Simulation summary

[PET-OMat-S+D3(BJ) (machine-learned potential)] CsCl-type KH [Pm-3m], -1.2% biaxial strain in the (001) plane (remark: without LO-TO splitting): highest-frequency Γ mode without LO–TO splitting = 475 1/cm
[PET-OMAD-S (machine-learned potential)] Zr3Pt3Ge2C [I-4m2] (remark: without LO-TO splitting): highest-frequency Γ mode without LO–TO splitting = 253 1/cm
[HSE06+D3(BJ)] In4TeSe2S [Cm], -1.5% biaxial strain in the (100) plane (remark: without LO-TO splitting): highest-frequency Γ mode without LO–TO splitting = 291 1/cm
[DFT (PBEsol)] CdHg5S2Se4 [P1], +1% biaxial strain in the (001) plane (remark: without LO-TO splitting): highest-frequency Γ mode without LO–TO splitting = 260 1/cm
[HSE06 hybrid DFT] InGa2AlSb2As2 [Cm], -3% uniaxial strain along [001] (remark: without LO-TO splitting): highest-frequency Γ mode without LO–TO splitting = 353 1/cm
[DFT (PBEsol)] ZrWSn2S8 [C2/m] (remark: without LO-TO splitting): highest-frequency Γ mode without LO–TO splitting = 354 1/cm
[DFT (PBEsol)] HfZr2N [Immm] (remark: without LO-TO splitting): highest-frequency Γ mode without LO–TO splitting = 569 1/cm
[HISS] ScCo3B [Pm-3m] (remark: doubtful; without LO-TO splitting): highest-frequency Γ mode without LO–TO splitting = 625 1/cm
[DFT (PBEsol)] In2AlAsSb2 [P3m1], +2% biaxial strain in the (0001) plane, other dimensions held (remark: without LO-TO splitting): highest-frequency Γ mode without LO–TO splitting = 327 1/cm
[rev-vdW-DF2] cubic antiperovskite Ca3GeO [Pm-3m] (remark: without LO-TO splitting): highest-frequency Γ mode without LO–TO splitting = 350 1/cm
[DFT (PBEsol)] LiIn2PS2 [I-4m2] (remark: without LO-TO splitting): highest-frequency Γ mode without LO–TO splitting = 374 1/cm
[r2SCAN+D3(BJ)] Zr3TiS8 [R-3m] (remark: without LO-TO splitting): highest-frequency Γ mode without LO–TO splitting = 340 1/cm
[rVV10] WNbS2Se2 [P-6m2] (remark: without LO-TO splitting): highest-frequency Γ mode without LO–TO splitting = 391 1/cm
[HSE06 hybrid DFT] iridium (Ir) [R-3m] (remark: without LO-TO splitting): highest-frequency Γ mode without LO–TO splitting = 197 1/cm
[DFT (PBEsol)] lanthanum orthophosphate (LaPO4) [I4_1/a], on the lattice of LaAsO4 (remark: without LO-TO splitting): highest-frequency Γ mode without LO–TO splitting = 922 1/cm [experimental value: unstrained LaPO4 (P21/c): highest zone-centre phonon 1092 cm⁻¹ (powder, 295 K, infrared absorption)]
[r2SCAN+D3(BJ)] As3PSe6 [Pm] (remark: without LO-TO splitting): highest-frequency Γ mode without LO–TO splitting = 346 1/cm
[r2SCAN meta-GGA] rubidium hydride (RbH) [R3m], on the lattice of CsH (remark: without LO-TO splitting): highest-frequency Γ mode without LO–TO splitting = 660 1/cm
[PET-OMat-S (machine-learned potential)] Rb3KI4 [Cmmm] (remark: without LO-TO splitting): highest-frequency Γ mode without LO–TO splitting = 94 1/cm
[HSE06 hybrid DFT] HfPdAgAl [F-43m], at 5 GPa (remark: without LO-TO splitting): highest-frequency Γ mode without LO–TO splitting = 239 1/cm
[rev-vdW-DF2] aurous cyanide (AuCN) [P6mm] (remark: without LO-TO splitting): highest-frequency Γ mode without LO–TO splitting = 2248 1/cm [experimental value: highest zone-centre phonon 2236 cm⁻¹ (powder, infrared spectroscopy)]
[r2SCAN meta-GGA] MnPt5 [Cmmm], +1% biaxial strain in the (010) plane (remark: without LO-TO splitting): highest-frequency Γ mode without LO–TO splitting = 214 1/cm
[rVV10] tin ditelluride (SnTe2) [P2_1/c] (remark: without LO-TO splitting): highest-frequency Γ mode without LO–TO splitting = 173 1/cm
[DFT (PBEsol)] K2MgZnAs2 [P-4m2] (remark: without LO-TO splitting): highest-frequency Γ mode without LO–TO splitting = 290 1/cm
[DFT (PBEsol)] Mn2CoGa [F-43m], +2.4% biaxial strain in the (111) plane, other dimensions held (remark: doubtful; without LO-TO splitting): highest-frequency Γ mode without LO–TO splitting = 280 1/cm
[DFT (PBEsol)] KCs4CuO2Se [P4/mmm] (remark: without LO-TO splitting): highest-frequency Γ mode without LO–TO splitting = 618 1/cm
[r2SCAN+D3(BJ)] BiSF [P3m1] (remark: without LO-TO splitting): highest-frequency Γ mode without LO–TO splitting = 290 1/cm
[PET-OMAD-S (machine-learned potential)] Ge3C [P-3m1] (remark: without LO-TO splitting): highest-frequency Γ mode without LO–TO splitting = 626 1/cm
[HSE06 hybrid DFT] barium acetylide (BaC2) [C2/m], on the lattice of CaC2 (remark: doubtful: a control may not isolate what it is meant to, or may not be quite as described; without LO-TO splitting): highest-frequency Γ mode without LO–TO splitting = 2032 1/cm [experimental value: unstrained BaC2 (I4/mmm): highest zone-centre phonon 1833 cm⁻¹ (Raman)]
[MACE-MPA-0 (machine-learned potential)] BaSrCd2O2S2 [P3m1] (remark: without LO-TO splitting): highest-frequency Γ mode without LO–TO splitting = 505 1/cm
[HSE06+D3(BJ)] 1T-vanadium(IV) sulfide [P-3m1], +1.2% uniaxial strain along [11-20] (remark: without LO-TO splitting): highest-frequency Γ mode without LO–TO splitting = 439 1/cm [experimental value: unstrained VS2 (P-3m1): highest zone-centre phonon 390 cm⁻¹ (powder, 5 K, far-infrared absorption in a CsI pellet)]
[r2SCAN meta-GGA] Ti4MoWC4 [Pm], -1.5% biaxial strain in the (001) plane (remark: without LO-TO splitting): highest-frequency Γ mode without LO–TO splitting = 732 1/cm
[rVV10] Nb2SSe3 [P3m1] (remark: without LO-TO splitting): highest-frequency Γ mode without LO–TO splitting = 345 1/cm